Simulation summary

Crystal & Symmetry & Case & Method & Remark & Result & lab value \\
\hline
CdMnSeTe & R3m, rhombohedral & +2% uniaxial strain along [0001] & PBE+U & not the ground state & electron effective mass 0.08 electron masses & - \\
calcium cadmium antimonide CaCd$_{2}$Sb$_{2}$ & P-3m1, trigonal & - & PET-MAD-S 1.6 (machine-learned potential) & - & volume 29 Å³ per atom & volume 28.44 Å³/atom (diffraction) \\